DFT results

At the PBEsol level, TiRh2Al3 (P4/mmm) shows a volume per atom of 14 Å³ per atom. According to PBEsol, Y$_3$ZnCd$_2$In$_6$ (C2/m) has a volume per atom of 23 Å³ per atom. At the MACE-MPA-0 (machine-learned potential) level, RuAuO$_3$ (Pmmm) (remark: doubtful: it relaxed to a cell whose proportions differ from the given one's by over 8%) shows a volume per atom of 12 Å³ per atom. According to PBEsol, CuNiGe3O8 (Cm) (-2.25% biaxial strain in the (100) plane) has a volume per atom of 10 Å³ per atom. According to PBEsol, calcite CaCO$_3$ (R$\bar{3}$c) ((10$\bar{1}$0)-plane biaxial strain: +2.25%) has a volume per atom of 12 Å³ per atom. As measured, unstrained CaCO3 (R-3c) has a volume of 12.26 Å³/atom (diffraction). At the LDA level, CoSn$_4$ (Ccce) shows a volume per atom of 21 Å³ per atom. According to MS-PBEl, HfPtNiAl (F$\bar{4}$3m) has a volume per atom of 15 Å³ per atom. At the r2SCAN+rVV10 level, Be$_2$HgZnTe$_4$ (Pmm2) shows a volume per atom of 27 Å³ per atom.